First-principles data

C6H4BrNO [P21/c, No. 14], under 4 GPa | HSE06+D3 | atomic volume 10 Å3/atom; vs lab value: C6H4BrNO (P21/c) at ambient pressure: volume = 12.52 Å³/atom (290 K, diffraction)
CaTi2O5 [P-1] | PBEsol | atomic volume 12 Å3/atom
Y3PSb2 [P-3m1], +1.5% biaxial strain in the (0001) plane | AM05 | atomic volume 27 Å3/atom
ErLuNi2Ga4 [Amm2] | HSE12 | magnetic moment per atom 0.4 Bohr magnetons per atom
scheelite-type zirconium germanate, ε_biax = -1.5% in the (001) plane | PBEsol | atomic volume 10 Å3/atom; vs lab value: unstrained ZrGeO4 (I41/a): volume = 10.41 Å³/atom (diffraction)
Sn2H2Cl4 [P21/c, No. 14] | rev-vdW-DF2 | calculated band gap Eg 3.2 eV
Hf3NbC2Si2 [P3m1, No. 156], +4.5% uniaxial strain parallel to [1-100] | r2SCAN | mean density of states in a window of roughly ±0.2 eV centred on EF 0.392 states/eV per atom | strain energy 16.14 meV atom⁻¹ | applied uniaxial stress (σ > 0 for tension) 7.951 GPa
W3Co3Pt2 [Pmm2, No. 25] | PBEsol+DMFT | calculated band gap Eg 0.0 eV